DFT results

SCAN+rVV10 gives AlLaAg2 (R-3m) a formation energy of -0.36 eV per atom. DFT-PBEsol gives CdZnRbBO3Cl2 (R3) a mean electronic relative permittivity of 2.557, a long-wavelength refractive index (mean over directions) of 1.599 and a birefringence (extraordinary less ordinary index) of -0.010. DFT (r2SCAN) gives CsLiZnF6 (P312) (+1.5% shear strain between [11-20] and [1-100]) a mean distance to the nearest neighbour of 2.009 Å, a shortest distance from Zn to its first shell of neighbours of 1.883 Å and a longest distance from Zn to its first shell of neighbours of 1.894 Å. HISS predicts that CdTi4C2P (P-6m2) (lattice parameters set to Ti4InC2P values) has a theoretical band gap of 0.00 eV. hybrid DFT (HSE06) gives ordered GaP0.25As0.5Sb0.25 (I-4) (-2% [110] uniaxial strain) a lattice constant a of 5.687 Å, a lattice constant c of 11.57 Å, a density of 5.164 g/cm³, a mean distance to the nearest neighbour of 2.432 Å, a shortest distance from As to its first shell of neighbours of 2.441 Å and a longest distance from As to its first shell of neighbours of 2.489 Å. DFT-PBEsol predicts that BeCdGeS4 (I-4) has a hole mass (harmonic mean over directions) of 0.455 m_e, a shear modulus (Hill average) of 26.16 GPa, a Young's modulus (Hill average) of 66.74 GPa, an elastic constant C11 of 74.65 GPa, an elastic constant C12 of 32.69 GPa and an elastic constant C13 of 41.52 GPa. DFT (LDA) predicts that nickel carbodiimide (R-3m) (under biaxial strain of -3% in the (0001) plane) has a net magnetic moment of 0.00 μB per atom. hybrid DFT (HSE06) gives Cu2AuAgSr2Si4 (C222) a lowest optical phonon at the zone centre (negative if imaginary) of 60.28 cm⁻¹. DD-RSH-CAM predicts that Zn2AsN3 (Cmc21) has a theoretical band gap of 3.58 eV. mBEEF predicts that ScYSb (P4/nmm) has a density of states within about 0.2 eV of the Fermi level of 0.809 states/eV per atom. PBEsol+DMFT predicts that Ru2LaSiAs (I4mm) (under biaxial strain of -1% in the (001) plane) has a largest lasting moment of a d shell in the paramagnet of 0.045 μB, a largest instantaneous moment of a d shell of 1.446 μB and a mass enhancement of the quasiparticles of 1.078. DFT (r2SCAN) gives V3Cr5 (P4/mmm) a density of states within about 0.2 eV of the Fermi level of 0.604 states/eV per atom. DFT (r2SCAN) gives Hf2Ba3O7 (I4/mmm) a lowest optical phonon at the zone centre (negative if imaginary) of 64.43 cm⁻¹. DFT (r2SCAN) gives BeSiBiSb (Cc) a density of 5.905 g/cm³, a mean distance to the nearest neighbour of 2.502 Å, a lattice constant a of 8.360 Å, a lattice constant b of 8.362 Å, a lattice constant c of 7.240 Å and a β of the conventional cell of 125.2 °. WC gives AuBa2 (P-3m1) a formation energy of -0.40 eV per atom. hybrid DFT (HSE06) predicts that ordered Mg0.25Zn0.75Te (Pm) has a theoretical smallest direct gap of 2.261 eV. Experiment gives Mg0.25Zn0.75Te (alloy, F-43m) a band gap of 2.4 eV (UV-vis-NIR transmittance). hybrid DFT (HSE06) gives TlCu3O2 (P2) a theoretical band gap of 0.84 eV. DFT-PBEsol gives Nd2AuZnSi2 (P-6m2) a spin polarisation near the Fermi level of 92.85 % and a largest spin moment on one atom of 3.331 μB. Stillinger-Weber (force field) predicts that HgZn3Se4 (P3m1) has an elastic constant C44 of 20.71 GPa, a Poisson's ratio (Hill average) of 0.320, a longitudinal speed of sound in a polycrystal of 3.932 km/s, a transverse speed of sound in a polycrystal of 2.023 km/s and an elastic Debye temperature of 233.8 K. DFT-PBEsol gives InCdTlCl6 (P312) a hole mass (harmonic mean over directions) of 0.799 m_e, a shear modulus (Hill average) of 7.09 GPa, a Young's modulus (Hill average) of 18.99 GPa, an elastic constant C11 of 39.62 GPa and an elastic constant C12 of 22.37 GPa. HSEsol gives Al5P2As2Bi (R3m) (under biaxial strain of -1.5% in the (0001) plane) a volume of 22.6 Å³ per atom. SevenNet-l3i5 (machine-learned potential) gives KNa2CuO2 (I4/mmm) a formation energy of -1.13 eV per atom. DFT-PBEsol predicts that AuKCsAs (Ama2) has a hole mass (harmonic mean over directions) of 1.646 m_e, a shear modulus (Hill average) of 6.81 GPa, a Young's modulus (Hill average) of 18.30 GPa, a Poisson's ratio (Hill average) of 0.344 and a longitudinal speed of sound in a polycrystal of 2.241 km/s. DFT (r2SCAN) gives SnMgAg (I4mm) a Drude plasma energy (mean over directions) of 8.276 eV, a Drude plasma energy (in the basal plane) of 8.585 eV, a Drude plasma energy (along c) of 7.621 eV, a resistivity times mean free path, ρλ (mean over directions) of 9.534 10⁻¹⁶ Ω m², a resistivity times mean free path, ρλ (in the basal plane) of 9.069 10⁻¹⁶ Ω m² and a resistivity times mean free path, ρλ (along c) of 10.62 10⁻¹⁶ Ω m². DFT (r2SCAN) predicts that VCdInBr6 (P312) (lattice parameters set to InMnVBr6 values) has a net magnetic moment of 0.24 μB per atom. hybrid DFT (HSE06) gives CuNb5 (Cmmm) (remark: without LO-TO splitting) a highest zone-center phonon frequency of 240 cm⁻¹. DFT (r2SCAN) predicts that tetragonal strontium hafnate (+3% (001) biaxial strain, out-of-plane dimension fixed) has a lowest optical phonon at the zone centre (negative if imaginary) of -93.77 cm⁻¹, a mean electronic relative permittivity of 4.062, a long-wavelength refractive index (mean over directions) of 2.015 and a birefringence (extraordinary less ordinary index) of 0.024. hybrid DFT (HSE06) gives Lu2SrS2H4 (I4/mmm) (+0.5% [100] uniaxial strain) a lowest optical phonon at the zone centre (negative if imaginary) of 69.81 cm⁻¹. DFT (LDA) predicts that Mg3STe2 (Imm2) has a theoretical band gap of 1.79 eV. SevenNet-0 (machine-learned potential) gives Zn2Sb2O7 (C2/m) a lowest optical phonon at the zone centre (negative if imaginary) of 52.74 cm⁻¹. DFT-PBEsol predicts that Zn3Cd3S2Te4 (Cm) (+1.5% (001) biaxial strain, out-of-plane dimension fixed) (remark: doubtful: the gap is so narrow that the bands may be crossed or inverted) has a theoretical band gap of 0.12 eV. PET-OMAD-S (machine-learned potential) gives Pb2Zn3S2Se3 (R3m) (on the lattice of Hg2Zn3S2Se3) (remark: without LO-TO splitting) a highest zone-center phonon frequency of 341 cm⁻¹.